Calculated properties

Calculations on TiAl₂ intermetallic (space group Cmmm) (+1.5% (100) biaxial strain) with PET-OMat-S (machine-learned potential) yield a volume per atom of 16.2 A^3/atom. When unstrained TiAl2 (Cmmm) is measured, the volume is 16.09 Å³/atom (diffraction). Calculations on thallium lead bromide (Tl₂PbBr₄) (space group C2/m) (uniaxial [100] strain of -3.6%) with mBEEF yield a volume per atom of 37.8 A^3/atom. With GGA-PBEsol, we obtain for rhombohedral perovskite lanthanum aluminium oxide (+2% (10-10) biaxial strain) a volume per atom of 11.1 A^3/atom. Experiment gives unstrained LaAlO3 (R-3c) a volume of 10.85 Å³/atom (diffraction). Calculations on yttrium cobalt phosphide (Y₂Co₅P₂) (space group P4/mmm) (+1.5% (001) biaxial strain) with GGA-PBEsol yield a volume per atom of 13.7 A^3/atom.